Simulation summary

Q: What does PBE give for strontium chromium nitride (Sr<sub>3</sub>CrN<sub>3</sub>) (space group P6<sub>3</sub>/m) (at 10 GPa)?
A: The cell length a is 7.439 Å, the cell length c is 5.085 Å, the density is 4.864 g/cm³, the mean NN distance is 2.087 Å, the shortest Sr nearest-neighbour distance is 2.589 Å and the longest Sr–neighbour distance in the first coordination sphere is 3.085 Å.
Experimentally, Sr3CrN3 (P63/m) at ambient pressure has a = 7.724, c = 5.249 Å (single crystal, single-crystal X-ray diffraction).

Q: What does PBE give for TiNbC2 (space group P4/mmm)?
A: The cell length a is 3.128 Å, the cell length c is 4.398 Å, the density is 6.359 g/cm³ and the mean NN distance is 2.199 Å.

Task: estimate the PBEsol result for barium copper fluoride (BaCuF<sub>4</sub>) (space group Cmc2<sub>1</sub>) (+1% uniaxial strain along [100]).
Answer: cell length a 4.390 Å, lattice constant b 13.90 Å, cell length c 5.550 Å, density 5.429 g/cm³, mean NN distance 2.091 Å and shortest Cu nearest-neighbour distance 1.917 Å
In the lab, BaCuF4 (Cmc21) shows a = 4.476, b = 13.972, c = 5.551 Å (diffraction, on the paper's own axes).

Q: What does rev-vdW-DF2 give for AlB<sub>3</sub>N<sub>2</sub>P<sub>2</sub> (space group Pmm2)?
A: The cell length a is 3.057 Å, the lattice constant b is 6.382 Å, the cell length c is 5.348 Å, the density is 2.377 g/cm³ and the mean NN distance is 1.609 Å.

Task: estimate the PBEsol result for Cs2AuF4 (space group I4/mmm) (+1.2% biaxial strain in the (001) plane).
Answer: cell length a 4.741 Å, cell length c 13.68 Å, density 5.818 g/cm³, mean NN distance 2.390 Å, shortest Au nearest-neighbour distance 2.053 Å and longest Au–neighbour distance in the first coordination sphere 2.371 Å

Task: estimate the PBE+U result for barium nickel chromium oxide (BaNi<sub>2</sub>Cr<sub>2</sub>O<sub>8</sub>) (space group P1).
Answer: cell length a 5.054 Å, lattice constant b 5.061 Å and cell length c 8.137 Å

Task: estimate the PBE result for nickel aluminum carbide (Ni<sub>9</sub>Al<sub>3</sub>C) (space group P4/mmm) (+2.4% biaxial strain in the (001) plane).
Answer: cell length a 3.797 Å, cell length c 10.22 Å, density 7.000 g/cm³, mean NN distance 2.243 Å, shortest Ni nearest-neighbour distance 1.832 Å and longest Ni–neighbour distance in the first coordination sphere 2.685 Å

Task: estimate the PBEsol result for AgCuI2 (space group P3m1).
Answer: cell length a 4.321 Å, cell length c 7.312 Å, density 5.973 g/cm³ and mean NN distance 2.629 Å

Q: What does rVV10 give for tungsten platinum selenide (WPtSe<sub>4</sub>) (space group P2/m) (at 0.5 GPa)?
A: The cell length a is 5.598 Å, the lattice constant b is 3.606 Å, the cell length c is 6.640 Å, the density is 8.612 g/cm³, the mean NN distance is 2.570 Å and the shortest Se nearest-neighbour distance is 2.557 Å.

Task: estimate the PBEsol result for Ca₂FeMoO₆ (space group P2₁/c, No. 14) (-3% isotropic strain within the (010) plane) (remark: doubtful).
Answer: cell length a 5.134 Å, lattice constant b 5.535 Å, cell length c 8.902 Å, density 5.253 g/cm³, mean NN distance 1.975 Å and shortest O nearest-neighbour distance 1.848 Å
In the lab, Ca2FeMoO6 (P21/c) shows b = 5.522 Å (295 K, powder diffraction, on the paper's own axes).

Q: What does PBEsol give for the Li-Pt-Ag-Ga compound LiPtAgGa (space group F-43m)?
A: The cell length a is 6.191 Å, the density is 10.63 g/cm³ and the mean NN distance is 2.681 Å.

Q: What does r²SCAN give for WTiSi2 (space group Pmc21)?
A: The cell length a is 3.906 Å, the lattice constant b is 4.830 Å, the cell length c is 6.061 Å, the density is 8.360 g/cm³ and the mean NN distance is 2.481 Å.

Task: estimate the PBE+U result for barium magnesium vanadium oxide (Ba<sub>3</sub>MgVO<sub>6</sub>) (space group C2/c).
Answer: cell length a 9.371 Å, lattice constant b 10.27 Å, cell length c 7.158 Å and angle β between the conventional lattice vectors a and c 95.50 °

Task: estimate the PBE result for a 2D sheet of SnP<sub>2</sub>S<sub>6</sub>.
Answer: cell length a 6.137 Å, mean NN distance 2.110 Å, separation of the outermost nuclei along the surface normal 3.374 Å, shortest Sn nearest-neighbour distance 2.619 Å and longest Sn–neighbour distance in the first coordination sphere 2.619 Å

Q: What does PBE give for sodium gold telluride (NaAuTe) (space group P6<sub>3</sub>/mmc) (+0.5% uniaxial strain along [0001])?
A: The cell length a is 4.699 Å, the cell length c is 8.730 Å, the density is 6.913 g/cm³, the mean NN distance is 2.969 Å, the shortest Au nearest-neighbour distance is 2.713 Å and the longest Au–neighbour distance in the first coordination sphere is 2.713 Å.
In the lab, unstrained NaAuTe (P63/mmc) shows a = 4.567, c = 8.483 Å (diffraction).

Task: estimate the r²SCAN result for the Au-Cu-In-Sn compound Au<sub>2</sub>CuInSn<sub>4</sub> (space group P2/m) (+0.75% uniaxial strain along [100]).
Answer: cell length a 5.548 Å, lattice constant b 4.328 Å, cell length c 7.933 Å, density 9.198 g/cm³, mean NN distance 2.757 Å and shortest In nearest-neighbour distance 2.774 Å

Q: What does r²SCAN+rVV10 give for hexagonal GeSb4Te7 (space group P-3m1) (+2.4% biaxial strain in the (0001) plane)?
A: The cell length a is 4.377 Å, the cell length c is 23.45 Å, the density is 6.200 g/cm³, the mean NN distance is 3.037 Å, the shortest Sb nearest-neighbour distance is 3.024 Å and the longest Sb–neighbour distance in the first coordination sphere is 3.199 Å.
Experiment gives unstrained GeSb4Te7 (P-3m1) a = 4.27, c = 23.84 Å (powder, X-ray diffraction). Experiment gives unstrained GeSb4Te7 (trigonal, P-3m1) a density of 6.503 g/cm³ (calculated from lattice parameters).

Task: estimate the PBEsol result for Tl<sub>3</sub>Al<sub>3</sub>P<sub>3</sub>SbAs<sub>2</sub> (space group P31m) (at 8 GPa).
Answer: cell length a 6.975 Å, cell length c 6.622 Å, density 6.300 g/cm³, mean NN distance 2.390 Å, shortest P nearest-neighbour distance 2.303 Å and longest P–neighbour distance in the first coordination sphere 2.499 Å

Task: estimate the r²SCAN result for tungsten molybdenum oxide (W<sub>2</sub>MoO<sub>9</sub>) (space group Cmmm).
Answer: cell length a 7.405 Å, lattice constant b 12.80 Å, cell length c 3.804 Å, density 5.598 g/cm³ and mean NN distance 1.902 Å

Task: estimate the PBEsol result for barium iron niobium oxide (Ba<sub>2</sub>FeNbO<sub>6</sub>) (space group P4/mmm) (+3% biaxial strain in the (001) plane) (remark: not the ground state).
Answer: cell length a 4.111 Å, cell length c 8.002 Å, density 6.378 g/cm³, mean NN distance 2.160 Å, shortest Fe nearest-neighbour distance 2.055 Å and longest Fe–neighbour distance in the first coordination sphere 2.067 Å

Q: What does r²SCAN give for Ta<sub>2</sub>Nb<sub>2</sub>CN<sub>3</sub> (space group I4/mmm) (+1.5% biaxial strain in the (001) plane)?
A: The cell length a is 4.488 Å, the cell length c is 8.812 Å, the density is 11.26 g/cm³, the mean NN distance is 2.186 Å, the shortest Nb nearest-neighbour distance is 2.145 Å and the longest Nb–neighbour distance in the first coordination sphere is 2.261 Å.

Q: What does PBEsol give for YScN2 (space group C2/m) (C2/m order)?
A: The cell length a is 10.95 Å, the lattice constant b is 3.305 Å, the cell length c is 5.740 Å, the density is 5.258 g/cm³ and the mean NN distance is 2.285 Å.

Task: estimate the PBE result for MgHg2ZnO4 (space group Pmmm) (at 3 GPa).
Answer: cell length a 3.311 Å, lattice constant b 4.614 Å, cell length c 6.602 Å, density 9.134 g/cm³ and mean NN distance 2.307 Å

Task: estimate the PBEsol result for RbMnTe2 (space group I-4m2) (+3% biaxial strain in the (001) plane).
Answer: cell length a 4.449 Å, cell length c 13.34 Å, density 4.977 g/cm³, mean NN distance 2.879 Å, shortest Te nearest-neighbour distance 2.598 Å and longest Te–neighbour distance in the first coordination sphere 2.598 Å
Experimentally, unstrained RbMnTe2 (I-4m2) has a = 4.539, c = 15.055 Å (single crystal, single-crystal X-ray diffraction).

Q: What does PBEsol give for NbCo (space group Pm-3m) (+1% uniaxial strain along [111])?
A: The cell length a is 3.037 Å, the density is 9.001 g/cm³, the mean NN distance is 2.622 Å, the shortest Nb nearest-neighbour distance is 2.622 Å, the longest Nb–neighbour distance in the first coordination sphere is 2.654 Å and the average strain perpendicular to the loading direction is -0.382 %.

Task: estimate the PBEsol result for La2Ti2O7 (space group Cmc21) (-2.4% uniaxial strain along [010]).
Answer: cell length a 3.915 Å, lattice constant b 24.82 Å, cell length c 5.556 Å, density 5.973 g/cm³, mean NN distance 1.968 Å and shortest O nearest-neighbour distance 1.783 Å
Experiment gives unstrained La2Ti2O7 (monoclinic layered perovskite, P21) a density of 5.78 g/cm³ (theoretical density from unit cell).

Q: What does rev-vdW-DF2 give for Mo4SeTe7 (space group Pm) (+3% biaxial strain in the (001) plane)?
A: The cell length a is 6.250 Å, the lattice constant b is 3.610 Å, the cell length c is 13.76 Å, the density is 7.252 g/cm³, the mean NN distance is 2.706 Å and the shortest Mo nearest-neighbour distance is 2.577 Å.

Task: estimate the PBEsol result for In2Ga8As5Sb5 (space group Cm).
Answer: cell length a 34.57 Å, lattice constant b 4.232 Å, cell length c 7.321 Å, density 5.505 g/cm³, mean NN distance 2.523 Å and angle β between the conventional lattice vectors a and c 94.12 °

Q: What does PBE give for ordered Ge<sub>0.1</sub>Si<sub>0.9</sub> (space group R3m)?
A: The cell length a is 3.885 Å, the cell length c is 47.55 Å, the density is 2.608 g/cm³, the mean NN distance is 2.370 Å, the shortest Ge nearest-neighbour distance is 2.394 Å and the longest Ge–neighbour distance in the first coordination sphere is 2.423 Å.

Task: estimate the PBEsol result for lithium cobalt manganese oxide (Li<sub>2</sub>CoMn<sub>3</sub>O<sub>8</sub>) (space group R3m).
Answer: cell length a 5.687 Å, cell length c 14.09 Å, density 4.615 g/cm³ and mean NN distance 1.884 Å

Q: What does PBE give for corundum-type In2O3 (space group R-3c) (+2% biaxial strain in the (0001) plane)?
A: The cell length a is 5.692 Å, the cell length c is 14.48 Å, the density is 6.806 g/cm³, the mean NN distance is 2.180 Å, the shortest O nearest-neighbour distance is 2.180 Å and the longest O–neighbour distance in the first coordination sphere is 2.306 Å.
When unstrained In2O3 (R-3c) is measured, a = 5.483, c = 14.493 Å (powder XRD). When unstrained In2O3 (rhombohedral, R-3c) is measured, the density is 7.31 g/cm³ (calculated from the unit cell).

Q: What does PBEsol give for lanthanum bismuth aluminum oxide (LaBiAl<sub>2</sub>O<sub>6</sub>) (space group P4<sub>2</sub>/mcm) (at 4 GPa)?
A: The cell length a is 5.274 Å, the cell length c is 7.572 Å, the density is 7.851 g/cm³, the mean NN distance is 2.003 Å, the shortest La nearest-neighbour distance is 2.464 Å and the longest La–neighbour distance in the first coordination sphere is 2.864 Å.